PBE+D3(BJ) run on trigonal PtS2 (platinum sulfide) [P-3m1], ε_biax = -0.8% in the (0001) plane finished: cell volume per atom = 17.2 Å^3/atom; vs measured: unstrained PtS2 (P-3m1): volume 18.26 Å³/atom (diffraction)
GGA-PBEsol run on hexagonal NaLiTe2 (sodium lithium telluride) [P63/mmc] finished: average DOS within approximately ±0.2 eV of the Fermi level = 0.114 states/eV per atom
GGA-PBE run on orthorhombic Hf2CoNi3Si4 (hafnium cobalt nickel silicide) [C222], ε_biax = +0.75% in the (001) plane finished: average DOS within approximately ±0.2 eV of the Fermi level = 0.552 states/eV per atom, spin polarization around the Fermi energy = 3.47 %, highest spin magnetic moment among all atomic sites = 0.595 μB, E_strained − E_unstrained = 1.451 meV/atom, ⟨σ∥⟩ (tension positive) = 2.404 GPa
HSE06 run on rhombohedral InAlO3 (indium aluminum oxide) [R-3c] finished: computed VBM–CBM gap = 3.77 eV
r²SCAN run on BiAlO3 [R32] finished: hole effective mass mh* harmonically averaged over directions = 0.933 m_0
GFN1-xTB (tight binding) run on NbWMo2S8 [Pmm2] finished: average DOS within approximately ±0.4 eV of the Fermi level = 0.319 states/eV per atom
PET-MAD-S 1.6 (machine-learned potential) run on cubic Te [Pm-3m] (remark: doubtful: it includes the strain energy of another functional's geometry) finished: total energy with respect to the P3121 structure = 17.71 meV/atom
PET-OMAD-S (machine-learned potential) run on trigonal Ga2In3AsN6 [P3m1] finished: Voigt–Reuss–Hill shear modulus = 45.64 GPa, Young's modulus E in the Hill approximation = 123.2 GPa, C11 = 200.2 GPa, C12 = 131.3 GPa, C13 = 84.72 GPa, C33 = 225.6 GPa
PET-OMat-S (machine-learned potential) run on monoclinic intermetallic Ni3Ga4 [C2/m] finished: Voigt–Reuss–Hill shear modulus = 31.54 GPa, Young's modulus E in the Hill approximation = 85.61 GPa
rev-vdW-DF2 run on GaAlO3 [R3c] finished: me* = 0.32 m_0
GGA-PBE run on orthorhombic intermetallic RhCu3 [Cmmm], ε_biax = -1.5% in the (001) plane finished: cell volume per atom = 12.4 Å^3/atom
PW91+SOC run on hexagonal HfWN2 (hafnium tungsten nitride) [P-6m2] finished: average DOS within approximately ±0.2 eV of the Fermi level = 0.355 states/eV per atom, average vF = 2.637 10⁵ m/s
GGA-PBE run on Zn2GaAl3O8 [R-3m] finished: me* = 0.30 m_0
PW91 run on rock-salt AlAs (remark: without LO-TO splitting) finished: ω_max(Γ) = 175 1/cm; vs measured: AlAs (zinc blende, F-43m): highest zone-centre phonon 363 cm⁻¹ (Raman)
GGA-PBEsol run on orthorhombic CsCNSe [Pnma] finished: enthalpy of formation = -0.34 eV atom⁻¹
GGA-PBEsol run on K5CuSb2 [R-3m], +1.2% biaxial strain in the (0001) plane finished: me* = 0.19 m_0
vdW-DF-cx run on rhombohedral intermetallic Cu4PtNi2Al [R-3m], at a pressure of 12 GPa finished: computed VBM–CBM gap = 0.00 eV
GGA-PBEsol run on trigonal KZnLuH6 (potassium zinc lutetium hydride) [P3m1] finished: enthalpy of formation = -0.17 eV atom⁻¹
PET-OMAD-S (machine-learned potential) run on cubic intermetallic TaCu [Pm-3m] finished: C11 = 154.1 GPa, C12 = 205.9 GPa, C44 = 61.84 GPa
r2SCAN+D3(BJ) run on tetragonal CdSnAs2 (cadmium tin arsenide) [P-4m2] finished: θD^el = 230.2 K; vs measured: CdSnAs2 (I-42d): Debye temperature 234 K (from data near 4 K, thermal conductivity)
GGA-PBE run on Nd2Ni7Si4 [Pmn21] finished: cell volume per atom = 14.4 Å^3/atom
GLLB-SC run on rhombohedral BaTiO3 [R3m], +1% biaxial strain in the (0001) plane finished: me* = 1.50 m_0; vs measured: unstrained BaTiO3 (phase not stated): electron mass 10 m_e (smallest effective mass, slightly oxygen-deficient)
GGA-PBE run on 24R-SiC finished: cell volume per atom = 10.5 Å^3/atom; vs measured: volume 10.37 Å³/atom (24-layer polytype, diffraction)
GGA-PBE run on hexagonal intermetallic HoMn3Sn2 [P-62m] finished: enthalpy of formation = -0.05 eV atom⁻¹